Li$_2$MgSiS$_4$ (Pmn2$_1$, orthorhombic) by r²SCAN → average volume per atom 20.1 Å^3/atom
magnesium platinum gallium germanide (MgPt$_2$Ga$_2$Ge) (P$\bar{4}$m2, tetragonal) by r²SCAN → average volume per atom 17.9 Å^3/atom
rubidium lead bromide (RbPb$_2$Br$_5$) (I4/mcm, tetragonal) by r²SCAN+rVV10 → average volume per atom 31.7 Å^3/atom [observed: volume 32.05 Å³/atom (diffraction)]
BaNi2 (P6/mmm) by r²SCAN → average volume per atom 21.6 Å^3/atom
Zr$_2$CBi$_2$ (R$\bar{3}$m, rhombohedral) by r²SCAN+rVV10 → average volume per atom 22.6 Å^3/atom
lutetium telluride (LuTe$_2$) (P4/nmm, tetragonal) by r²SCAN+rVV10 → average volume per atom 27.8 Å^3/atom
zirconium indium lead carbide (Zr$_3$In$_2$Pb$_3$C$_2$) (R$\bar{3}$m, rhombohedral) by r²SCAN → average volume per atom 21.4 Å^3/atom
lutetium platinum germanide (LuPtGe) (Pnma, orthorhombic) by r²SCAN → average volume per atom 18.5 Å^3/atom
lithium copper silicide (LiCu$_2$Si) (Fm$\bar{3}$m, cubic) by r²SCAN → average volume per atom 11.6 Å^3/atom [observed: volume 12.04 Å³/atom (diffraction)]
HoAuCd (P-62m) by r²SCAN → average volume per atom 22.2 Å^3/atom
YBiCI$_2$ (P3m1, trigonal) by r²SCAN+D4 → average volume per atom 27.9 Å^3/atom
sodium strontium phosphide (NaSrP) (P$\bar{6}$2m, hexagonal) by r²SCAN+rVV10 → average volume per atom 25.1 Å^3/atom
titanium tin boride (Ti$_2$SnB) (P6$_3$/mmc, hexagonal) by r²SCAN → average volume per atom 16.0 Å^3/atom
LiAcSbH (P3m1, trigonal) by HSE → average volume per atom 20.9 Å^3/atom
cadmium manganese sulfide (Cd$_3$MnS$_4$) (P3m1, trigonal) by r²SCAN+rVV10 → average volume per atom 24.1 Å^3/atom
titanium tin oxide (TiSnO$_4$) (C2/m, monoclinic) by r²SCAN+rVV10 → average volume per atom 12.5 Å^3/atom